optB88-vdW gives AuTlAsCl [P3m1] a computed band gap of 0.00 eV. DFT (PBE) predicts that La₂YAl₃O₉ [P3̄m1, no. 164] (under uniaxial strain of +0.8% in the [112̄0] direction) has a computed band gap of 3.16 eV. Measurements on SnO2 (phase not stated) find a band gap of 3.5 eV (before swift heavy ion irradiation). DFT (PBE) predicts that fluorite-type SnO₂ has a computed band gap of 0.00 eV. DFT (PBE) predicts that W₄FeNiB₄ [C2/m, no. 12] has a computed band gap of 0.00 eV. Experimentally, unstrained Ga2O3 (β, C2/m) has a band gap of 4.85 eV (approximate). HSE06@PBE predicts that β-Ga2O3 [C2/m] (+3% uniaxial strain along [010]) has a computed band gap of 3.85 eV. When unstrained ZrO2 (P21/c) is measured, the band gap is 5.5 eV. DFT (PBEsol) gives m-ZrO₂ (uniaxially strained by +2% along [001], zero transverse strain) a computed band gap of 3.61 eV. PBE+D3(BJ) predicts that TaMo3S6Se2 [Imm2] (-2% uniaxial strain along [100]) has a computed band gap of 0.00 eV. GLLB-SC gives NaBaZrBiO₆ [F4̄3m, no. 216] a computed band gap of 3.36 eV. HSE06@PBE gives PbAl₂ZrO₆ [R32, no. 155] a computed band gap of 3.56 eV. DFT (LDA) gives FeZnO2 [P-6m2] (on the lattice of MnZnO2) a computed band gap of 0.00 eV. Experiment gives unstrained Sb (amorphous) a band gap of 0.1 eV. PBE+SOC gives A7 Sb (under uniaxial strain of +1.5% in the [0001] direction) a computed band gap of 0.00 eV. DFT (LDA) predicts that Sn₂GeSi [Pmm2, no. 25] ((001) biaxial strain, ε = -1%) has a computed band gap of 0.00 eV. Measurements on Lu2O3 (Ia-3) find a band gap of 5.5 eV. revPBE+D3 gives A-type Lu2O3 [P-3m1] a computed band gap of 3.78 eV. Experiment gives Ba2ZrTiO6 (alloy, Pm-3m) a band gap of 3.3 eV (diffuse reflectance). DFT (LDA) predicts that Ba₂ZrTiO₆ [P4/mmm, no. 123] has a computed band gap of 2.10 eV. hybrid DFT (HSE06) predicts that ScGaSb₂ [R3̄m, no. 166] has a computed band gap of 0.00 eV. DFT (PBE) predicts that Co₆Al₂C [P4/mmm, no. 123] has a computed band gap of 0.00 eV. When unstrained ZrSiO4 (body-centred tetragonal, I41/amd) is measured, the band gap is 6.5 eV (approximate). DFT (PBEsol) gives ZrSiO₄ [P4/nbm, no. 125] (+3% shear deformation between [100] and [001]) a computed band gap of 3.45 eV. hybrid DFT (HSE06) gives HfZrO4 [P4/mmm] a computed band gap of 5.00 eV. DFT (LDA) predicts that Sc2GaAlS6 [R3] has a computed band gap of 1.38 eV. hybrid DFT (HSE06) predicts that Sn5ZnP2BiAs [Amm2] has a computed band gap of 0.00 eV. Experiment gives ZnGeN2 (Pna21) a band gap of 3.4 eV (photoluminescence). PBE0@PBE gives orthorhombic ZnGeN2 [Pna21] a computed band gap of 3.62 eV. DFT (PBEsol) gives cubic CsPbBr3 [Pm-3m] (+0.75% shear strain between [001] and [110]) a computed band gap of 1.44 eV. Experiment gives MgBr2 (P-3m1) a band gap of 8.2 eV. DFT (PBEsol) predicts that MgBr₂ [P6₃/mmc, no. 194] has a computed band gap of 2.19 eV. PBEsol+D3 predicts that CaZn₃Se₄ [Amm2, no. 38] has a computed band gap of 1.19 eV. GW (G0W0@PBEsol) predicts that Pb₂SnTiO₆ [Pmm2, no. 25] (+2.25% shear deformation between [100] and [010]) has a computed band gap of 3.26 eV. PBE0@PBE predicts that H₂TaNbO₆ [R3, no. 146] has a computed band gap of 4.93 eV. PW91 gives SnTiC₂ [R3̄m, no. 166] a computed band gap of 0.00 eV. revTPSS predicts that K₂TaNbS₆ [Pmm2, no. 25] has a computed band gap of 0.00 eV. Experiment gives Mo0.5W0.5Se2 (monolayer, P63/mmc) an optical gap of 1.63 eV (monolayer, 12 K, photoluminescence). PBE0@PBE predicts that WMoSe₄ [P6̄m2, no. 187] (under uniaxial strain of -2.25% in the [0001] direction) has a computed band gap of 1.72 eV. Experimentally, CuAlTe2 (I-42d) at ambient pressure has a band gap of 2.06 eV (approximate). LDA+U predicts that CuAlTe2 [P3m1] (at 2 GPa) has a computed band gap of 0.00 eV. r2SCAN+rVV10 gives LiAg₂Sn [Fm3̄m, no. 225] (keeping the LiPd₂Sn lattice) a computed band gap of 0.00 eV. In experiments on unstrained Ga0.5In0.5As (alloy, F-43m), the band gap is 0.75 eV. LDA (VWN) gives InGaAs₂ [P3m1, no. 156] ((101̄0) biaxial strain, ε = -3%) a computed band gap of 0.00 eV.